{"compound": "cubic dirubidium selenide", "system": "ε_biax = +1.2% in the (001) plane", "method": "DFT-PBEsol", "longitudinal speed of sound in a polycrystal [km/s]": 2.698, "transverse speed of sound in a polycrystal [km/s]": 1.463, "elastic Debye temperature [K]": 139.3}
{"compound": "IrAl₃", "space_group": "P6₃/mmc", "system": "ε_biax = -3% in the (0001) plane", "method": "RPBE", "density of states within about 0.2 eV of the Fermi level [states/eV per atom]": 0.234, "energy relative to the unstrained cell [meV/atom]": 38.80, "mean in-plane stress, positive in tension [GPa]": -13.95}
{"compound": "W2MoN3", "space_group": "P-6m2", "method": "PET-MAD-S 1.6 (machine-learned potential)", "elastic constant C44 [GPa]": 81.35, "Poisson's ratio (Hill average)": 0.332, "longitudinal speed of sound in a polycrystal [km/s]": 5.899, "transverse speed of sound in a polycrystal [km/s]": 2.956, "elastic Debye temperature [K]": 456.4}
{"compound": "zinc-blende cadmium(II) selenide", "method": "Stillinger-Weber (force field)", "volume [Å³ per atom]": 27.7, "experiment": "CdSe (P63mc): volume 28.05 Å³/atom (diffraction)"}
{"compound": "CaC2", "space_group": "I4/mmm", "method": "HSE06@PBE", "calculated band gap [eV]": 2.42}
{"compound": "AlSb", "space_group": "F-43m", "system": "at 2 GPa", "method": "PET-OMAD-S (machine-learned potential)", "volume [Å³ per atom]": 28.1, "experiment": "AlSb (F-43m) at ambient pressure: volume 28.86 Å³/atom (diffraction)"}
{"compound": "zinc-blende cadmium(II) telluride", "method": "r²SCAN+D3(BJ)", "calculated band gap [eV]": 1.26, "experiment": "band gap 1.5 eV (sphalerite, at Γ)"}
{"compound": "IrHg₂", "space_group": "P4/mmm", "method": "DFT-PBEsol", "calculated band gap [eV]": 0.00}
{"compound": "TiHfCN", "space_group": "P3m1", "method": "DFT-r2SCAN", "resistivity times mean free path, ρλ (mean over directions) [10⁻¹⁶ Ω m²]": 13.15, "resistivity times mean free path, ρλ (in the basal plane) [10⁻¹⁶ Ω m²]": 20.38, "resistivity times mean free path, ρλ (along c) [10⁻¹⁶ Ω m²]": 7.694, "Poisson's ratio (Hill average)": 0.253, "longitudinal speed of sound in a polycrystal [km/s]": 6.900, "transverse speed of sound in a polycrystal [km/s]": 3.966, "experiment": "TiHfCN (alloy, Fm-3m): Poisson's ratio 0.21 (sound velocity)"}
{"compound": "Nb", "space_group": "Im-3m", "method": "DFT-PBEsol", "density of states within about 0.4 eV of the Fermi level [states/eV per atom]": 1.339}
{"compound": "TiTaAl₂", "space_group": "P4/mmm", "method": "DFT (LDA)", "density of states within about 0.2 eV of the Fermi level [states/eV per atom]": 0.671}
{"compound": "α-GeTe", "space_group": "R3m", "system": "-1% biaxial strain in the (0001) plane", "method": "PBE0@PBE", "calculated band gap [eV]": 1.19, "experiment": "unstrained GeTe (distorted rock salt, R3m): band gap 0.6 eV"}
{"compound": "GaBP₂", "space_group": "P4̄m2", "system": "ε_biax = +3% in the (001) plane", "method": "SevenNet-l3i5 (machine-learned potential)", "energy relative to the unstrained cell [meV/atom]": 15.68, "mean in-plane stress, positive in tension [GPa]": 5.456}
{"compound": "Hf₃ZrN₄", "space_group": "P4/mmm", "method": "DFT-PBEsol", "calculated band gap [eV]": 0.00}
{"compound": "zinc-blende ZnO", "method": "DFT-PBE", "volume [Å³ per atom]": 12.3, "experiment": "ZnO (P63mc): volume 11.90 Å³/atom (293 K, diffraction)"}
{"compound": "D022 titanium trialuminide", "space_group": "I4/mmm", "system": "+0.8% strain applied along the [001] axis", "method": "DFT-PBEsol", "resistivity times mean free path, ρλ (in the basal plane) [10⁻¹⁶ Ω m²]": 13.90, "resistivity times mean free path, ρλ (along c) [10⁻¹⁶ Ω m²]": 15.42, "energy relative to the unstrained cell [meV/atom]": 0.595, "uniaxial stress, positive in tension [GPa]": 1.732}